1. Ca2AuO2Br [R-3m]: DFT-PBEsol theoretical minimum vertical band gap 2.770 eV
2. Mg2CdZn2O5 [R3m]: PBEsol0 theoretical minimum vertical band gap 3.066 eV
3. Rb2NaGaI4 [P2/m]: hybrid DFT (HSE06) theoretical minimum vertical band gap 3.922 eV
4. wurtzite AlP [P63mc], at 1 GPa: PBEsol+D3 theoretical minimum vertical band gap 2.411 eV; vs measured: AlP (F-43m) at ambient pressure: smallest direct gap 3.56 eV (300 K)
5. InGa4P3As2 [R3m], at 1.5 GPa: optB86b-vdW theoretical minimum vertical band gap 0.698 eV
6. AlInGa2P3As [Cm]: LMBJ theoretical minimum vertical band gap 2.138 eV
7. In2Ga2AsP2Sb [P2]: DFT (r2SCAN) theoretical minimum vertical band gap 0.289 eV
8. cesium hydrogen sulfide [P2_1/m]: HSEsol theoretical minimum vertical band gap 4.209 eV
9. Tl2CdF4 [I4/mmm], using the Tl2ZnF4 cell parameters: HSEsol theoretical minimum vertical band gap 4.359 eV
10. Cu2SiS3 [Cmc2_1]: HISS theoretical minimum vertical band gap 3.074 eV; vs measured: Cu2SiS3 (Cc): band gap 2.56 eV (powder)
11. rhombohedral perovskite potassium niobium oxide, -1% (11-20) biaxial strain: hybrid DFT (HSE06) theoretical minimum vertical band gap 4.501 eV
12. Li6AsSb [P-6m2]: HSEsol theoretical minimum vertical band gap 2.141 eV
13. Sr4BaO5 [I4/mmm]: r2SCAN0+SOC theoretical minimum vertical band gap 4.555 eV
14. In2C3N6 [C2/m], +3% uniaxial strain along [100], other dimensions held: DFT-PBEsol theoretical minimum vertical band gap 1.376 eV
15. HgO [I4/m], on the lattice of CdO: mBEEF theoretical minimum vertical band gap 1.552 eV
16. Rb3Ag2AuCl6 [C2/m]: RS-DDH theoretical minimum vertical band gap 7.225 eV
17. strontium metatantalate [P-31m]: evGW0@PBEsol theoretical minimum vertical band gap 6.642 eV; vs measured: SrTa2O6 (orthorhombic, Pnma): band gap 4.4 eV
18. Cu2GaAlO4 [Pmma]: WC theoretical minimum vertical band gap 1.437 eV
19. niobium dioxyfluoride [Imma]: r2SCAN+SOC theoretical minimum vertical band gap 2.410 eV; vs measured: NbO2F (alloy, Pm-3m): band gap 3.29 eV (UV-vis diffuse reflectance)
20. HfSn2S5Se [Cm]: HSE06+D3(BJ) theoretical minimum vertical band gap 1.673 eV
21. ScAlN2 [P4/nmm]: DFT (LDA) (remark: doubtful: the gap is so narrow that the bands may be crossed or inverted) theoretical minimum vertical band gap 0.060 eV
22. Mg3ZnSi2O8 [Cm], ε_[001] = +3%, uniaxial: hybrid DFT (HSE06) theoretical minimum vertical band gap 5.551 eV, E_strain 7.181 meV atom⁻¹, uniaxial stress σ (positive in tension) 8.614 GPa
23. SnPbAuBr7 [P1]: hybrid DFT (HSE06) theoretical minimum vertical band gap 1.813 eV
24. RbNa2CuO2 [I4/mmm]: LC-ωPBE theoretical minimum vertical band gap 9.024 eV